Simulation summary

According to vdW-DF-cx, simple cubic Sn has a density of states within about 0.2 eV of the Fermi level of 0.573 states/eV per atom, a mean Fermi velocity of 13.26 10⁵ m/s, a shear modulus (Hill average) of 15.70 GPa, a Young's modulus (Hill average) of 42.98 GPa, an elastic constant C11 of 126.3 GPa and an elastic constant C12 of 18.50 GPa. When Sn (I41/amd) is measured, the shear modulus is 18 GPa. When Sn (β, I41/amd) is measured, the Young's modulus is 50 GPa (298 K).

According to PBE+D3(BJ), trigonal HfZrS₃Se (#156) (-1% uniaxial strain along [0001]) has a hole mass (harmonic mean over directions) of 0.294 m_e, an energy relative to the unstrained cell of 0.389 meV/atom and a uniaxial stress, positive in tension of -0.479 GPa.

At the r²SCAN level, monoclinic MgZnSe₂ (#8) shows a computed band gap of 2.47 eV.

According to PBEsol, monoclinic CrTiCN (#8) has an energy of formation of -0.86 eV/atom.